With HSE06 hybrid DFT, we obtain for Y2Zr2S7 (C2/m) a calculated density of 3.096 g cm⁻³, a mean nearest-neighbour distance of 2.480 angstrom, a lattice parameter a of 8.057 angstrom, a b-axis lattice constant of 11.69 angstrom, a unit-cell parameter c of 6.719 angstrom and a conventional unit cell angle β of 97.59 deg.
With DFT (PBEsol), we obtain for orthorhombic FePd$_3$B$_4$ (Pmm2) (two-up, one-down spin sequence) a total magnetic moment per atom of 0.05 μB/atom.
Calculations on cubic Sn$_3$P$_4$ (P$\bar{4}$3m) (under biaxial strain of +1.6% in the (111) plane) with DFT (PBEsol) yield a photon energy at which the absorption coefficient reaches 10 μm⁻¹ of 1.430 eV, a spectral reflectance at 589 nm of 47.67 %, a n(589 nm) of 4.661, a k at 589 nm of 1.893, a n(193 nm) of 0.944 and a k at 193 nm of 2.411.
Calculations on monoclinic Ni$_4$SiGe$_3$ (Pm) (under biaxial strain of +1.5% in the (010) plane) with DFT (PBEsol) yield a V/N of 12.9 Å^3/atom.
With TM, we obtain for MnFe3PtCo (Pmm2) (on the lattice of MnFe3PtPd) a density of states N(E) averaged over approximately E$_F$ ± 0.2 eV of 0.753 states/eV per atom, a spin polarisation of the electronic states near the Fermi level of -33.12 % and a largest local spin magnetic moment μ$_{spin}$ of 3.226 μ_B.
With DFT (PBEsol), we obtain for hexagonal Ti$_2$SnN (P6$_3$/mmc) (under biaxial strain of -2% in the (0001) plane) a V/N of 13.9 Å^3/atom.
With OFR2, we obtain for tetragonal FeCo$_4$In$_5$ (P4/mmm) a calculated E$_g$ of 0.00 eV.
With optB88-vdW, we obtain for cubic TaRhNi$_4$ (F$\bar{4}$3m) ((111) biaxial strain, ε$_∥$ = +2%, ε$_⊥$ = 0) a density of states N(E) averaged over approximately E$_F$ ± 0.2 eV of 1.165 states/eV per atom.
Calculations on hexagonal PuGa$_2$ (P6/mmm) with r2SCAN meta-GGA yield a density of states N(E) averaged over approximately E$_F$ ± 0.2 eV of 0.929 states/eV per atom, an average electron speed at the Fermi level of 2.508 10⁵ m/s, a spin polarisation of the electronic states near the Fermi level of 44.61 % and a largest local spin magnetic moment μ$_{spin}$ of 5.329 μ_B.
Calculations on Pb3Sb2O8 (C2/m) (+1.5% biaxial strain in the (001) plane) with r²SCAN+rVV10 yield an electron effective mass of 0.40 m₀.
With r2SCAN meta-GGA, we obtain for orthorhombic NbV$_2$P (Cmcm) (under biaxial strain of -2% in the (001) plane) a density of states N(E) averaged over approximately E$_F$ ± 0.2 eV of 0.515 states/eV per atom and a ⟨σ$_∥$⟩ (tension positive) of -8.325 GPa.
With HSE06 hybrid DFT, we obtain for trigonal MgTiN$_2$ (P3m1) a calculated smallest direct gap of 2.988 eV.
With PET-MAD-S 1.6 (machine-learned potential), we obtain for rhombohedral CdHg$_2$ZnTe$_4$ (R3m) (remark: without LO-TO splitting) a highest Γ-point phonon frequency of 181 1/cm.
With r2SCAN meta-GGA, we obtain for cubic CrAlF$_6$ (Fm$\bar{3}$m) a calculated density of 3.162 g cm⁻³, a mean nearest-neighbour distance of 1.811 angstrom, a lattice parameter a of 7.401 angstrom and a Cr-site bond length averaged over the 6 nearest neighbours of 1.902 angstrom.
With r²SCAN-L, we obtain for tetragonal triuranium silicide a heat of formation of -0.25 eV per atom. When it is measured, the formation enthalpy is -100 kJ/mol, or -0.27 eV/atom (fluorine bomb calorimetry).
With HSE06 hybrid DFT, we obtain for AlB2-type NbB2 (P6/mmm) a V/N of 9.1 Å^3/atom.